1. YVS4 in P-1, under 1 GPa: HSE06+D3 calculated E_g 2.28 eV
2. Ba2CaSe3 in P-3m1, on the lattice of Ba2CaTe3: AM05 calculated E_g 2.18 eV
3. SnTiS2Se2 in P3m1, at 2 GPa: rMS-RPBEl calculated E_g 0.22 eV
4. CuIrGeS4 in Imma: optB88-vdW calculated E_g 0.60 eV
5. Ge2Si in Imm2: LAK calculated E_g 1.07 eV
6. Sr3YO in Pm-3m: r²SCAN calculated E_g 0.00 eV
7. Zn2SnTe4 in P-42m: r²SCAN (remark: doubtful: the gap is so narrow that the bands may be crossed or inverted) calculated E_g 0.10 eV
8. Ti3V3Al2C4 in P-3m1: HSE06 calculated E_g 0.00 eV
9. RbMg4P2As in P4/mmm, +2.4% uniaxial deformation along [100]: PBEsol+D3(BJ) calculated E_g 0.96 eV
10. Ba2TiPbO6 in Amm2: AK13 calculated E_g 0.90 eV
11. Li3BrICl in Cc, biaxially strained by -0.75% in the (100) plane: evGW@r2SCAN calculated E_g 7.58 eV
12. ZrScPd4Zn6 in I4mm: vdW-DF-C09 calculated E_g 0.00 eV
13. K2Li2SnSe4 in C2/m: HSE06 calculated E_g 1.16 eV
14. InAlS2 in Cm: HISS calculated E_g 1.45 eV
15. RbLi2InBr5Cl in P1: DD-r2SCANH calculated E_g 5.99 eV
16. B3N2P in I-4m2: DSH calculated E_g 2.37 eV
17. Hf3Si2 in P4/mbm, -2% biaxial strain in the (110) plane: HSE06 calculated E_g 0.00 eV
18. hafnium trisulfide in P21/m, +3% uniaxial deformation along [100]: LDA calculated E_g 0.82 eV; vs experimental value: unstrained HfS3 (ZrSe3 type, P21/m): optical gap = 2.8 eV (optical absorption)
19. scheelite-type LuVO4 in I41/a: DD-r2SCANH calculated E_g 4.82 eV; vs experimental value: LuVO4 (I41/amd): optical gap = 3.76 eV (at an unstated temperature, by optical absorption, on a single crystal)
20. Gd3MoO6 in R-3: r²SCAN calculated E_g 1.23 eV
21. gallium telluride in R-3m: HSE06+D3(BJ) calculated E_g 0.51 eV; vs experimental value: GaTe (C2/m): band gap = 1.66 eV (298 K)
22. Al3Bi2SbO6 in C2/m: PBEsol calculated E_g 0.00 eV
23. YHfRu2 in P4/mmm: HSEsol calculated E_g 0.00 eV
24. NaYOsH6 in F-43m, at 8 GPa: HSE06 calculated E_g 4.26 eV
25. TiPtFeAl in I-4m2: vdW-DF-cx calculated E_g 0.00 eV
26. KGaSe2 in C2/c: r2SCANh calculated E_g 3.52 eV
27. TiRuCoGa in F-43m, under 8 GPa: PBEsol calculated E_g 0.00 eV
28. scheelite-type scandium vanadate in I41/a: DD-RSH-CAM calculated E_g 5.08 eV; vs experimental value: ScVO4 (I41/amd): optical gap = 3.49 eV (77 K, lowest band of the luminescence excitation spectrum)
29. Nb5Ga in P2/m, -1.5% uniaxial deformation along [100]: HSE06 calculated E_g 0.00 eV
30. hexagonal cadmium sulfide, uniaxial ε_[1-100] = -2.25%, ε_⊥ = 0: LDA calculated E_g 1.24 eV; vs experimental value: unstrained CdS (P63mc): band gap = 2.42 eV (bulk)
31. HgZn3STe3 in R3m: PBEsol calculated E_g 0.00 eV
32. AlB3As4 in R3m: HSE06 calculated E_g 0.62 eV